Computed values

MACE-MPA-0 (machine-learned potential) gives rhombohedral YScO$_3$ (R$\bar{3}$c, rhombohedral) (at 6 GPa) an average volume per atom of 12.3 Å³ per atom.
PBE0 predicts that orthorhombic LuCrO$_3$ (at 6 GPa) (remark: not the ground state) has a net magnetic moment μ of 0.60 Bohr magnetons per atom.
PET-MAD-S 1.6 (machine-learned potential) predicts that tetragonal WMoO$_6$ (P4/n, tetragonal) (+2.4% biaxial strain in the (001) plane) has a total energy per atom referenced to zero strain of 6.760 meV/atom and a mean in-plane stress (negative in compression) of 2.840 GPa.
When unstrained NiFe (P4/mmm) is measured, the volume is 11.49 Å³/atom (diffraction). MACE-MPA-0 (machine-learned potential) predicts that L10 NiFe (P4/mmm, tetragonal) (+0.5% uniaxial strain along [100]) has an average volume per atom of 11.4 Å³ per atom.
r2SCAN gives Nb4CrN5 (C2/m) (remark: doubtful: it includes the strain energy of another functional's geometry) an E$_{form}$ of -1.04 eV atom⁻¹.
PET-OMat-S (machine-learned potential) predicts that orthorhombic FeCoPd$_2$ (Cmmm, orthorhombic) has a bulk elastic modulus of 131 GPa.
PBE gives Ge a DOS within ~0.2 eV of E$_F$ of 0.029 states/eV per atom.
PBE predicts that TlTe (I4/mcm) (remark: doubtful) has a DOS within ~0.4 eV of E$_F$ of 0.251 states/eV per atom.